DFT results

| Compound | Symmetry | System | Functional | Remark | Result | expt. |
|---|---|---|---|---|---|---|
| Mg2MnIBr5 | Cm | - | rVV10 | doubtful | CBM effective mass 2.67 m_e | - |
| BaCaAuO2Cl | P2/m | - | SevenNet-0 (machine-learned potential) | - | Hill-averaged shear modulus G_H 18.56 GPa; Young's modulus E in the Hill approximation 49.63 GPa; frequency of the highest optical mode at Γ in the computed cell 541.4 cm-1; mixing enthalpy with respect to R-3m Ba2AuO2Cl and R-3m Ca2AuO2Cl 38.08 meV per atom; Poisson's ratio (Hill) 0.337; longitudinal sound velocity v_l (polycrystalline) 3.803 km/s | - |
| V4TiNbGa4 | P4/m | - | MVS | - | N(E) within ~0.4 eV of E_F 0.632 states/eV per atom | - |
| MgSc4Ag5 | P4/mmm | - | PBEsol | - | N(E) within ~0.2 eV of E_F 0.798 states/eV per atom | - |
| NiSiSe | - | (100) film, about 8 Å thick | HSE06 | - | calculated lowest direct bandgap 0.401 eV | - |
| NbWS3Se | Pm | point defect V(Nb)×, 36-atom simulation cell | optB88-vdW | - | N(E) within ~0.4 eV of E_F 0.484 states/eV per atom | - |
| SrCuO2 | - | thin film exposing the (100) face, thickness ≈ 9 Å, Ni substituted for the outermost Cu | PBEsol | - | N(E) within ~0.2 eV of E_F 0.399 states/eV per atom; near-E_F spin polarization -39.67 %; max. atomic spin moment m_s 0.543 Bohr magnetons | - |
| SnGe9 | Cm | point defect B(Ge) (site 4 of 5), 1 out of 27 | MACE-MPA-0 (machine-learned potential) | - | substitution energy E_sub 1.24 eV | - |
| Cu2InAlTe4(100) slab | I-42m | 9.1 Å thin film | HSE06 | - | calculated band gap E_g 1.29 eV | - |
| NiS6F2 | C2/m | nanosheet, 2 layers thick | r2SCAN+rVV10 | not the ground state | ionization energy 5.94 eV | - |
| Ca9In4N | P-1 | point defect V(Ca)× (13-fold site), 28-atom cell, μ_i = μ_i(pure element) | PBEsol | - | E_form 1.66 eV | - |
| NiFe | P2/m | - | PBEsol | - | V/N 10.8 Å^3/atom | NiFe (P4/mmm): volume = 11.49 Å³/atom (diffraction) |